We ran MS-PBEl on a neutral B interstitial in MgHfPt14 in P4/mmm (32-atom cell) and found that its density of states within about 0.4 eV of the Fermi level is 0.963 states/eV per atom. We ran r2SCAN on a Cr dopant on a vanadium site in ZrVN2 in I4_1/amd, No. 141 (1 in every 8 substituted) (remark: not the ground state) and found that its density of states within about 0.4 eV of the Fermi level is 0.445 states/eV per atom, its spin polarisation near the Fermi level is 48.53 %, its net spin moment of the cell is 17.91 μB and its largest spin moment on one atom is 2.560 μB. We ran r2SCAN on a neutral Ga-on-Fe antisite in YFe2Ga2C in P4/mmm, No. 123 (24-atom simulation cell) (remark: doubtful: a missing or small moment may come from starting with too little spin, or none) and found that its density of states within about 0.4 eV of the Fermi level is 0.516 states/eV per atom. When MgY4Rh5 in P4/mmm, No. 123 is calculated with r2SCAN+SOC, the density of states within about 0.4 eV of the Fermi level is 0.402 states/eV per atom. We ran HSE06 on an Au dopant on an Ag site in CuAl2-type AgIn2 (1 in every 8 substituted) and found that its density of states within about 0.4 eV of the Fermi level is 0.340 states/eV per atom. We ran r2SCAN on Bi substituting for Te in CuGa2Te4 in P-42m (1 in 16) and found that its density of states within about 0.4 eV of the Fermi level is 0.388 states/eV per atom. When a Li dopant on an Ag site in PtAgCu8Al2 in P1, No. 1 (1 in every 4 substituted) is calculated with LDA, the density of states within about 0.4 eV of the Fermi level is 0.276 states/eV per atom. When an Al dopant on a Pb site in La3PbC in R-3m, No. 166 (1 in every 7 substituted) is calculated with HSE06, the density of states within about 0.4 eV of the Fermi level is 0.393 states/eV per atom. Measurements on CoPt (P4/mmm) find an ordered moment of 1.7 μB (for Co, on a powder). We ran HSE12s on L10 CoPt in P4/mmm, No. 123 and found that its density of states within about 0.4 eV of the Fermi level is 0.344 states/eV per atom, its spin polarisation near the Fermi level is -40.21 % and its largest spin moment on one atom is 2.517 μB. When a B dopant on a C site (site 2 of 2) in TaMoCN in P3m1, No. 156 (doped with 25% boron) is calculated with r2SCAN, the density of states within about 0.4 eV of the Fermi level is 0.417 states/eV per atom. When a neutral Zr-on-Ni antisite (site 2 of 4) in ZrNi8Zn3 in P3m1, No. 156 (36-atom simulation cell) is calculated with HSE06, the density of states within about 0.4 eV of the Fermi level is 0.501 states/eV per atom. We ran r2SCAN on the neutral Al vacancy in Y3CuGa2Al3 in P31m, No. 157 (27-atom simulation cell) and found that its density of states within about 0.4 eV of the Fermi level is 0.356 states/eV per atom. When BaGa in I4/mmm, No. 139 is calculated with r2SCAN+SOC, the density of states within about 0.4 eV of the Fermi level is 0.703 states/eV per atom. We ran LDA on a neutral H interstitial in Cu3Al in P6_3/mmc, No. 194 (24-atom simulation cell) and found that its density of states within about 0.4 eV of the Fermi level is 0.284 states/eV per atom. We ran PBEsol on a Mg dopant on a Si site in epsilon-FeSi-type NiSi (1 in every 16 substituted) and found that its density of states within about 0.4 eV of the Fermi level is 0.329 states/eV per atom. When a neutral Se-on-Ta antisite in TaSe4 in C2/c (30-atom cell) is calculated with HSE06, the density of states within about 0.4 eV of the Fermi level is 0.200 states/eV per atom.